formula, space group, case, theory, remark, result, lab value
Ca₃Al₃SbSi₂O₁₄, P321, -, HSE, -, calculated energy band gap 6.00 eV, -
Fe7Zn, P4/mmm, -, r²SCAN, -, incompressibility 160 GPa, -
Bi₂(SeO₄)(TeO₃)₂, C2/c, -, r²SCAN, -, formation energy per atom -1.12 eV per atom, -
GaSb, -, -, derived from DFT (r2SCAN), -, Eg (r2SCAN starting point of G0W0) 0.52 eV, -
Ni2ZnGe, Fm-3m, -, GGA-PBEsol, -, average volume per atom 11.7 Å³/atom, -
chalcopyrite CdSnSb₂ (001) surface, -, -, r2SCAN+rVV10, -, E_surf 0.64 J m-2, -
Sr₂IrO₄, I4/mmm, -, r²SCAN, -, shear elastic modulus 68 GPa; Young's modulus of elasticity 178 GPa, -
Cu2B2Te3S, C2, -, HSE, -, calculated energy band gap 1.63 eV, -
RuIrO₄, Cmmm, -, "PBEsol+DMFT at 600 K, paramagnetic", -, DMFT mass enhancement 1/Z 1.26; electronic specific heat coefficient γ per formula unit from dynamical mean-field theory 11.2 mJ/(mol K²); instantaneous local moment from dynamical mean-field theory 1.505 μB; long-time μ_loc (DMFT) 0.35 μB; calculated paramagnetic-phase band gap from dynamical mean-field theory 0.0 eV, -
Mn₃Ir (10-13) surface, P6₃/mmc, -, r²SCAN, -, E_surf 1.97 J m-2, -
orthorhombic perovskite TmNiO₃, -, "double counting: fixed, bands: r2scan, kelvin: 600", r2SCAN+DMFT at 600 K with a fixed double counting, 4f levels left out, "smaller of the magnetic-ion shares of the valence and conduction band edge states in DMFT, taken as 0 when no gap exists or a wide band sets it 13 %", -
Fe₃Co₄Ga, P4/mmm, -, GGA-PBEsol, -, mass per unit volume 8.84 g/cm3; energy above the lowest-energy combination of other phases 8 meV atom⁻¹; DOS(EF) 0.50 per eV per atom, -
LiAlSnS4, I-4, -, r2SCAN+rVV10, -, average volume per atom 22.8 Å³/atom, -
murdochite-type Ni₆MnO₈, -, -, DFT (HSE06), -, energy gap Eg of the HSE06 starting point for one-shot GW 3.44 eV, -
Si₂Te, Pmmn, -, r2SCAN+rVV10, -, formation energy per atom 0.07 eV per atom, -
Sr₃SnS₄ (102) surface, Pmmm, -, r²SCAN, -, E_surf 0.38 J m-2, -
NaInW₂O₈, P2/c, -, r²SCAN, -, average volume per atom 12.3 Å³/atom, volume 12.27 Å³/atom (diffraction)
Mg₂Si₂SbP₃, C2, -, AFQMC on cohesion (against r2SCAN), -, AFQMC correction to the cohesive energy 0.06 eV per atom, -
MgAl₂O₄ spinel, -, -, AFQMC on cohesion (with the RPA's size correction), -, AFQMC cohesive energy 6.16 eV per atom; fraction of the cohesive energy due to electron correlation 29 %, cohesive energy 6.101 eV per atom
Zr4AsTe5, C2/m, -, r2SCAN+rVV10, -, shear elastic modulus 36 GPa; Young's modulus of elasticity 90 GPa, -
Ba₄P₂O, I4/mmm, -, r²SCAN, -, formation energy per atom -1.68 eV per atom, -
Sc₆OsO₁₂, R-3, -, r²SCAN, -, mass per unit volume 5.04 g/cm3; energy above the lowest-energy combination of other phases 0 meV atom⁻¹; atomization energy per atom 6.76 eV per atom, -
ScFeSi₂, Cmce, -, r²SCAN, -, mass per unit volume 4.63 g/cm3; energy above the lowest-energy combination of other phases 32 meV atom⁻¹; atomization energy per atom 5.08 eV per atom; DOS(EF) 0.40 per eV per atom, "density 4.52 g/cm³ (X-ray density, X-ray diffraction)"
BiIn₃Te₂, P-3m1, -, r2SCAN+rVV10, -, average volume per atom 29.7 Å³/atom, -
B-Ta₂O₅, C2/c, -, r²SCAN, -, average volume per atom 12.0 Å³/atom, Ta2O5 (Pmmm): volume 12.73 Å³/atom (diffraction)
zinc blende AlP (110) surface, F-43m, -, r²SCAN, -, ionization energy 5.96 eV, -
Ti2TaGe2, P4/mbm, -, r²SCAN, -, formation energy per atom -0.65 eV per atom, -
BiIrO₄, C2/c, -, r²SCAN, -, magnetization M 0.00 μ_B/atom, -
TiV₂O₇, Pa-3, -, r2SCAN+U, -, calculated energy band gap 2.49 eV, -
TiVW₂, Fm-3m, -, r²SCAN, -, average volume per atom 15.1 Å³/atom, -
Fe₇Co₄Ga (1-20) surface, P-1, -, r²SCAN, -, workfunction 4.80 eV, -
Ho₄InS₂ (130) surface, Cmcm, -, r2SCAN+rVV10, -, workfunction 3.34 eV, -